Computed values

formula  space group  system  lab value  method  remark  highest-frequency Γ mode without LO–TO splitting [1/cm]
B31 nickel monosilicide  -  at 5 GPa  NiSi (Pnma): highest zone-centre phonon 398 cm⁻¹ (film, Raman scattering at room temperature)  PET-OMAD-S (machine-learned potential)  without LO-TO splitting  423
InMgGaO4  R3m  -  -  r2SCAN  without LO-TO splitting  669
wurtzite magnesium telluride  -  +3% biaxial strain in the (10-10) plane, other dimensions held  -  PBE  without LO-TO splitting  237
Sn3Si2C3  P3m1  -  -  PET-OMat-S (machine-learned potential)  without LO-TO splitting  972
GaSbSeTe2  -  ultrathin sheet, on the lattice of InSbSeTe2  -  PBEsol  without LO-TO splitting  187
2H-SiGe  -  +2.4% uniaxial strain along [11-20]  Si0.5Ge0.5 (diamond-type random alloy, Fd-3m): highest zone-centre phonon 490 cm⁻¹ (film, 300 K, Raman scattering)  Tersoff (force field)  without LO-TO splitting  443
InB5N2Sb4  P3m1  -  -  MACE-MPA-0 (machine-learned potential)  without LO-TO splitting  900
wurtzite gallium(III) arsenide  P63mc  -1.6% uniaxial strain along [1-100]  GaAs (P63mc): highest zone-centre phonon 267 cm⁻¹ (nanostructure, Raman scattering at room temperature)  SevenNet-0 (machine-learned potential)  without LO-TO splitting  222
Sc3Y2N5  I4/mmm  -  -  PBEsol  without LO-TO splitting  622
SnSiO4  I-4  -  -  PBE  without LO-TO splitting  920
In2PAs  P-4m2  +1.5% biaxial strain in the (001) plane  -  PET-OMat-S (machine-learned potential)  without LO-TO splitting  274
InBAsSb  R3m  -  -  MACE-MPA-0 (machine-learned potential)  without LO-TO splitting  466
Ta2W  Fmmm  -  -  EAM (force field)  without LO-TO splitting  179
cadmium(II) iodide (CdI2)  -  ultrathin sheet  -  r2SCAN  without LO-TO splitting  146
hexagonal nickel(II) telluride  -  -  -  PBEsol  without LO-TO splitting  216
aluminum antimonide (AlSb)  F-43m  -  highest zone-centre phonon 319 cm⁻¹ (infrared reststrahlen reflectivity)  r2SCAN  without LO-TO splitting  316